Computed values

Task: estimate the PBE result for Hf4ZrC2N3 (space group Imm2) ((001) biaxial strain, ε = +0.5%).
Answer: cell volume per atom 12 Å^3/atom

Task: estimate the r2SCAN+rVV10 result for CoPt3GeSi3 (space group Pm) (-2% biaxial strain in the (010) plane).
Answer: cell volume per atom 14 Å^3/atom

Task: estimate the PBEsol result for ordered Ta0.5Nb0.5P (space group P-6).
Answer: cell volume per atom 18 Å^3/atom

Task: estimate the PET-OMAD-S (machine-learned potential) result for ordered SnSe0.5Te0.5 (space group R-3m).
Answer: cell volume per atom 29 Å^3/atom

Q: What does PBE+D3(BJ) give for Ta3WS8 (space group Imm2)?
A: The cell volume per atom is 18 Å^3/atom.

Task: estimate the LDA result for B11 TiCu.
Answer: cell volume per atom 13 Å^3/atom
In experiments on it, the volume is 14.22 Å³/atom (diffraction).

Q: What does PBEsol give for CdSiBi2 (space group P3m1)?
A: The cell volume per atom is 33 Å^3/atom.

Task: estimate the optB88-vdW result for Cd2Zn2Se2TeS (space group P3m1).
Answer: cell volume per atom 27 Å^3/atom